Computed values

Formula  Space group  Case  Functional  Remark  Result  expt.
Zr5Ga2C3  R-3m  -  PET-MAD-S 1.6 (machine-learned potential)  -  E_f -0.91 eV/atom  -
hexagonal lanthanum oxysulfide  -  ε_[1-100] = -3%, uniaxial  r²SCAN  -  lattice parameter a 3.975 Å; unit cell dimension c 7.015 Å; D_calc 5.797 g cm⁻³; mean nearest-neighbour distance 2.512 Å; minimum first-shell coordination distance d_min of La 2.388 Å; longest La bond length in the first coordination shell 2.435 Å  unstrained La2O2S (P-3m1): density 5.77 g/cm³; unstrained La2O2S (hexagonal, P-3m1): a = 4.051, c = 6.943 Å
FeP2Ta6  P-62m  -  AM05  -  calculated E_g 0.00 eV  -
AlGaIn2Ni12  I4/mmm  biaxially strained by -2.4% in the (001) plane, cell otherwise fixed  PBEsol+DMFT  -  largest local d moment surviving at long times in the paramagnet 0.169 μ_B; largest equal-time local magnetic moment of any d shell 1.005 μ_B; quasiparticle mass enhancement factor m*/m_b 1.679  -
BiP3Y4  Pm-3m  -  vdW-DF2  -  calculated E_g 0.00 eV  -
silver indium selenide (AgInSe2)  P42/m  -  r²SCAN  -  calculated minimum direct energy gap 2.900 eV  AgInSe2 (I-42d): band gap 1.24 eV (single crystal, 80 K, optical absorption edge)
Au7W  Fm-3m  -  r²SCAN  -  calculated E_g 0.00 eV  -
Ti6HfAl  P-6m2  -  r²SCAN  -  E_f -0.08 eV/atom  -
Cu2GaS4Sc  I-4  -  GGA-PBEsol  -  electron effective mass m* 0.78 m_e  -
YCuS2  C2/m  -  GGA-PBEsol  -  min. optical phonon freq. at Γ (imag. as negative) 85.22 cm^-1; mean high-frequency relative permittivity 8.604; direction-averaged n(0) 2.933  -
Bi2Cs3K2Rb  P3m1  -  mBEEF  doubtful: it includes the strain energy of another functional's geometry  E_f -0.41 eV/atom  -
GaMn3Se8V  R3m  biaxially strained by +1% in the (0001) plane, cell otherwise fixed  MACE-MPA-0 (machine-learned potential)  -  E_strained − E_unstrained 1.204 meV atom⁻¹; half-trace of the in-plane stress tensor (compression negative) 0.879 GPa  -